Computed values

## FrNiO in Cmcm
r²SCAN results
largest local moment: 0.63 μ_B
magnetization: 0.00 T
energy gain of the FM state over the most stable alternative spin configuration: -12 meV per magnetic atom

## wulfenite (PbMoO4) in I41/a, pH: 5 9, window: concentration
a Pourbaix diagram (r2SCAN, with tabulated energies of ions and oxides) results
max. ΔG_pbx (pH 5 to 9, 0.6 to 1 V): 0.00 eV per atom
highest proportion of atoms, excluding oxygen and hydrogen, that pass into solution or the gas phase between pH 5 and 9 and between 0.6 and 1 V: 0.0 %
volume of O-bearing solid decomposition products relative to the original material where it is least stable (pH 5 to 9, 0.6 to 1 V): 0.0
log10 of maximum solubility in mol/kg over pH 5 to 9 and 0.6 to 1 V: -7.8

## N4 Ni1 Ti3 in Pm-3m, No. 221
r²SCAN results
ΔE_f: -1.5 eV per atom

## Cs1 Cu1 H3 O3 in Cmcm, No. 63
r²SCAN results
largest local moment: 0.65 μ_B
magnetization: 0.00 T
energy gain of the FM state over the most stable alternative spin configuration: -35 meV per magnetic atom